Computed values

Within DFT-PBEsol, a two-dimensional crystal of As2Te3 (arsenic telluride) (+0.75% uniaxial strain along a shortest lattice vector) is found to have an electron affinity (EA) of 4.2 eV. LuYN2 in #187 (at 5 GPa) was studied in DFT-PBEsol, where its lattice parameter a equals 3.889 Å, its unit-cell edge length c equals 4.745 Å, its ρ equals 7.800 g/cm3 and its average nearest-neighbor distance ⟨dNN⟩ equals 2.245 Å. MgCo2O3 in P3m1 was studied in DFT-PBE, where its ρ equals 4.404 g/cm3, its average nearest-neighbor distance ⟨dNN⟩ equals 1.973 Å, its lattice parameter a equals 3.259 Å, its unit-cell edge length c equals 15.59 Å and its ⟨d⟩ from the Co site to its 4 NNs equals 1.984 Å. Within RPBE, Au4Cd in #166 is found to have an average DOS within approximately ±0.2 eV of the Fermi level of 0.296 states/eV per atom. Within DFT-r2SCAN, YbMn2Sb2 in P-3m1 (remark: 4f moments left out) is found to have a magnetization M of 0.0 Bohr magnetons per atom. Within DFT-PBEsol, BiSbO4 (bismuth antimonate) in #65 (+1.6% biaxial strain in the (001) plane) is found to have a mh* (harmonic average over directions) of 0.695 m_0, an E(ε) − E(0) of 5.385 meV/atom and an average in-plane stress (tensile positive) of 3.985 GPa. NbSb2 (niobium diantimonide) in #12 (+0.8% biaxial strain in the (010) plane) was studied in DFT-r2SCAN, where its d_max from Sb to its first coordination shell equals 3.058 Å and its strain perpendicular to the (010) plane equals -0.589 %. Within RPBE, Hf2Ti3N5 in #166 (-1% biaxial strain in the (0001) plane) is found to have an average DOS within approximately ±0.2 eV of the Fermi level of 0.385 states/eV per atom. Within DFT-PBEsol, SrAl4O7 (strontium dialuminate) in #15 (-1.2% uniaxial strain along [100]) is found to have a lattice parameter a of 12.94 Å, a unit-cell edge length b of 9.078 Å, a unit-cell edge length c of 5.559 Å, a ρ of 3.259 g/cm3, an average nearest-neighbor distance ⟨dNN⟩ of 1.813 Å and a min. O–1NN distance of 1.730 Å. In experiments on SrAl4O7 (C2/c), a = 13.039, b = 9.011, c = 5.536 Å (crystal structure refinement, on the paper's own axes). In experiments on SrAl4O7 (β, orthorhombic, Cmme), the density is 4.84 g/cm³ (single crystal, X-ray density, phase prepared at high pressure). Within DFT-PBE, HfCo3B2 in R-3m is found to have a calculated band gap on the k-point mesh, which may exceed the true gap (0 if below 0.1 eV) of 0.00 eV. VSe (vanadium monoselenide) in #225 (started as R-3m) was studied in PW91 (remark: not the ground state), where its magnetization M equals 1.3 Bohr magnetons per atom. CaZrMn4Si4 in #12 was studied in DFT-PBEsol, where its magnetization M equals 0.7 Bohr magnetons per atom.